formula  symmetry  system  method  remark  cell volume per atom [Å³/atom]  expt.
MnCoFe2  P4/mmm  uniaxially strained by +0.75% along [001]  MACE-MPA-0 (machine-learned potential)  -  11.5  -
HfMnIr  Imma  -  PET-OMat-S (machine-learned potential)  -  15.8  -
Ir2AlB  Cmcm  -  PBEsol  -  12.1  -
B6P3BiSb2  P3m1  -  r²SCAN  -  15.2  -
AuBGeS4  I-4  -  HSE06  -  19.6  -
BaCo2Si  P63/mmc  -  r²SCAN  doubtful  20.8  -
delta-Pd2Al3  -  uniaxially strained by -1% along [1-100]  r²SCAN  -  15.8  -
Sn3Br2I4  P-3m1  under an applied pressure of 6 GPa  r2SCAN+rVV10  -  31.6  -
CrCo2PdN  P4/mmm  -  PBEsol  -  10.7  -
Fe7Co2Al3  C2/m  -  PBEsol  -  11.2  -
AgInSe2  P1  -  MACE-MPA-0 (machine-learned potential)  -  29.2  AgInSe2 (I-42d): volume = 27.27 Å³/atom (diffraction)
MoCo4Pt  F-43m  ε_biax = +1% in the (001) plane  MACE-MPA-0 (machine-learned potential)  -  12.2  -
Cs2Li4ReO6  P-3m1  -  r²SCAN  -  13.2  -
La2BiAs  P4/mmm  at 0.5 GPa  AM05  -  31.8  -
SbGaSeTe2  R3m  under an applied pressure of 2 GPa  vdW-DF-C09  -  26.5  -
Bi2Si2O7  Fd-3m  -  PBEsol  -  11.0  -
Hf2V3Rh  R-3m  ε_biax = +1% in the (0001) plane  r2SCAN+SOC  -  16.2  -
Ti2GaC MAX phase  P63/mmc  -  SevenNet-0 (machine-learned potential)  -  13.8  -
Bi2TeO6  Cmce  uniaxially strained by +1% along [010]  r²SCAN  -  13.5  -
Ti2SnSSe5  P3m1  -  r2SCAN+D3(BJ)  -  23.0  -
Ti8Fe3Ag  P4/mmm  -  HSE12s  -  14.9  -
Cr2MoVN4  P-6m2  P-6m2-ordered, unlike-pair fraction 18%  PET-OMat-S (machine-learned potential)  -  8.9  -
Ag3Zn6Ga2BO12  I222  ε_biax = +1.5% in the (010) plane  SOGGA11  -  12.3  -
In5AlN3Sb3  P3m1  -  PET-OMAD-S (machine-learned potential)  -  21.7  -
cotunnite-type CaH2  Pnma  -  r²SCAN  -  11.8  volume = 12.23 Å³/atom (293 K, diffraction)
CsY2F7  Cmmm  -  r²SCAN  -  17.7  -
SrAg4Ge3  P4/mmm  -  r2SCAN+D3(BJ)  -  20.3  -
Ca2LaPt2PdGa3  Amm2  -  HSE06  -  20.7  -
TaPt6Sn  P4/mmm  ε_biax = -4.5% in the (001) plane  OFR2  -  15.3  -
Y3Cd2Al7  R-3m  -  vdW-DF2  -  21.4  -
CsGeTaS5  P-1  +3.6% biaxial strain in the (001) plane  PBEsol  -  27.1  -
WSi7C8  P3m1  -  PBEsol  -  10.7  -